Computed values

KAgC<sub>2</sub> (potassium silver carbide) [P4/mmm] by PET-OMat-S (machine-learned potential) (remark: without LO-TO splitting) => highest phonon wavenumber at q = 0 (without LO–TO splitting) 1960 cm-1 [expt.: highest zone-centre phonon 1963 cm⁻¹ (Raman)]
intermetallic TaPt<sub>2</sub> [Cmcm], +3% shear strain between [001] and [100] by HSE06 (remark: without LO-TO splitting) => highest phonon wavenumber at q = 0 (without LO–TO splitting) 185 cm-1
Nb3Zn [Pm-3m], on the lattice of Zr3Zn by WC (remark: without LO-TO splitting) => highest phonon wavenumber at q = 0 (without LO–TO splitting) 173 cm-1
intermetallic Rh<sub>3</sub>CuNi<sub>4</sub> [P4/mmm] by MACE-MPA-0 (machine-learned potential) (remark: without LO-TO splitting) => highest phonon wavenumber at q = 0 (without LO–TO splitting) 232 cm-1
Ge<sub>3</sub>SeTe<sub>2</sub> [P3m1], +2.4% biaxial strain in the (0001) plane, other dimensions held by HSE06 (remark: without LO-TO splitting) => highest phonon wavenumber at q = 0 (without LO–TO splitting) 185 cm-1
intermetallic VNi<sub>5</sub> [Cmmm] by PBEsol (remark: without LO-TO splitting) => highest phonon wavenumber at q = 0 (without LO–TO splitting) 289 cm-1
HgZnSe<sub>2</sub> (mercury zinc selenide) [P3m1] by Stillinger-Weber (force field) (remark: without LO-TO splitting) => highest phonon wavenumber at q = 0 (without LO–TO splitting) 321 cm-1
PbGe<sub>7</sub> (lead germanide) [P-4m2] by optB86b-vdW (remark: without LO-TO splitting) => highest phonon wavenumber at q = 0 (without LO–TO splitting) 257 cm-1
TiAg<sub>3</sub>Te<sub>4</sub> (titanium silver telluride) [P-43m] by PBEsol (remark: without LO-TO splitting) => highest phonon wavenumber at q = 0 (without LO–TO splitting) 252 cm-1
Ga<sub>4</sub>HgP<sub>4</sub>Se [R3m], -0.75% biaxial strain in the (0001) plane by r²SCAN (remark: without LO-TO splitting) => highest phonon wavenumber at q = 0 (without LO–TO splitting) 380 cm-1
Li<sub>6</sub>S<sub>2</sub>Se [I4/mmm], +1.5% biaxial strain in the (001) plane by r²SCAN (remark: without LO-TO splitting) => highest phonon wavenumber at q = 0 (without LO–TO splitting) 478 cm-1
GaIn<sub>4</sub>N<sub>2</sub>Sb<sub>3</sub> [R3m] by r²SCAN (remark: without LO-TO splitting) => highest phonon wavenumber at q = 0 (without LO–TO splitting) 564 cm-1
intermetallic TiNiIn<sub>5</sub> [P4/mmm] by PET-OMat-S (machine-learned potential) (remark: without LO-TO splitting) => highest phonon wavenumber at q = 0 (without LO–TO splitting) 184 cm-1
Sr<sub>2</sub>LaTaSe<sub>6</sub> (strontium lanthanum tantalum selenide) [R-3] by r²SCAN (remark: without LO-TO splitting) => highest phonon wavenumber at q = 0 (without LO–TO splitting) 241 cm-1
Ti3Sn [Pm-3m], +1.6% biaxial strain in the (001) plane by r²SCAN (remark: without LO-TO splitting) => highest phonon wavenumber at q = 0 (without LO–TO splitting) 263 cm-1
TiO (titanium oxide) [P-62m], -2.4% biaxial strain in the (10-10) plane, other dimensions held by PBEsol (remark: without LO-TO splitting) => highest phonon wavenumber at q = 0 (without LO–TO splitting) 630 cm-1
MgAgInTe<sub>3</sub> (magnesium silver indium telluride) [Cm], on the lattice of MgAgGaTe3 by PBEsol (remark: without LO-TO splitting) => highest phonon wavenumber at q = 0 (without LO–TO splitting) 283 cm-1
MgPdNiIn [F-43m] by SevenNet-l3i5 (machine-learned potential) (remark: without LO-TO splitting) => highest phonon wavenumber at q = 0 (without LO–TO splitting) 227 cm-1
TaAs (tantalum arsenide) [I4<sub>1</sub>md], at 8 GPa by PBEsol (remark: without LO-TO splitting) => highest phonon wavenumber at q = 0 (without LO–TO splitting) 278 cm-1 [expt.: TaAs (non-centrosymmetric body-centred tetragonal, I41md) at ambient pressure: highest zone-centre phonon 260.9 cm⁻¹ (single crystal, 300 K, polarized Raman scattering)]
SnO<sub>2</sub> (tin oxide) [Pbca], +1.5% biaxial strain in the (001) plane by HSE06 (remark: without LO-TO splitting) => highest phonon wavenumber at q = 0 (without LO–TO splitting) 733 cm-1 [expt.: unstrained SnO2 (rutile, P42/mnm): highest zone-centre phonon 776 cm⁻¹ (B2g Raman)]
Cs<sub>2</sub>SrF<sub>4</sub> (cesium strontium fluoride) [I4/mmm] by PBEsol (remark: without LO-TO splitting) => highest phonon wavenumber at q = 0 (without LO–TO splitting) 360 cm-1
VIn<sub>2</sub>F<sub>4</sub> (vanadium indium fluoride) [I4/mmm] by r²SCAN (remark: without LO-TO splitting) => highest phonon wavenumber at q = 0 (without LO–TO splitting) 516 cm-1
AsSeBr [P2<sub>1</sub>/m] by rev-vdW-DF2 (remark: without LO-TO splitting) => highest phonon wavenumber at q = 0 (without LO–TO splitting) 249 cm-1
rhombohedral LaAlO3 [R-3c] by PBEsol (remark: without LO-TO splitting) => highest phonon wavenumber at q = 0 (without LO–TO splitting) 752 cm-1